Computed values

- Hg3Zn5S5Se3 (P3m1): HSE12 calculated minimum direct band gap 0.987 eV
- Al₃S₄ (#227): PBEsol mean atomic volume 17.9 Å³/atom
- Pb₂TiSiO₆ (#123): MACE-MPA-0 (machine-learned potential) Voigt–Reuss–Hill shear modulus 95.03 GPa, Young's modulus (Voigt–Reuss–Hill average) 242.2 GPa, stiffness matrix element C11 264.9 GPa, stiffness matrix element C12 130.1 GPa, stiffness matrix element C13 135.1 GPa, stiffness matrix element C33 282.4 GPa
- C₅H₇Br₂N₅ (#62): rVV10 mean atomic volume 11.7 Å³/atom
- MnPd (P4/mmm), at 12 GPa: OFR2 (remark: not the ground state) mean atomic volume 13.6 Å³/atom [experiment: MnPd (P4/mmm) at ambient pressure: volume 14.84 Å³/atom (diffraction)]
- Fe₄Ni₅Pt (#38): PET-OMat-S (machine-learned potential) formation energy -0.09 eV atom⁻¹
- EuFCl (#129), uniaxial strain ε = -1% along [001]: PBEsol conduction-band effective mass 0.97 m_e
- FeRu₇ (#225): rSCAN net magnetic moment μ 0.27 μB/atom
- NaGdO₂ (#166): PBEsol crystallographic density Dx 6.208 g/cm³, ⟨dNN⟩ 2.370 Å, unit cell dimension a 3.446 Å, unit-cell parameter c 16.55 Å, average distance from the Gd site to its 6 nearest neighbors 2.313 Å
- YSi2 (C2/c), on the lattice of NpSi2: rMS-RPBEl electronic density of states near the Fermi level (within about 0.4 eV) 0.430 states/eV per atom
- NbW₂MoS₈ (#156), uniaxial strain ε = +1.2% along [11̄00]: r2SCAN+rVV10 unit cell dimension a 3.238 Å, unit-cell parameter c 24.72 Å, crystallographic density Dx 6.060 g/cm³, ⟨dNN⟩ 2.422 Å, minimum first-shell coordination distance d_min of S 2.411 Å, largest S–ligand distance in the first coordination shell 2.455 Å
- tetragonal Sr₂NiWO₆, uniaxial strain ε = +2% along [001]: mBJ net magnetic moment μ 0.20 μB/atom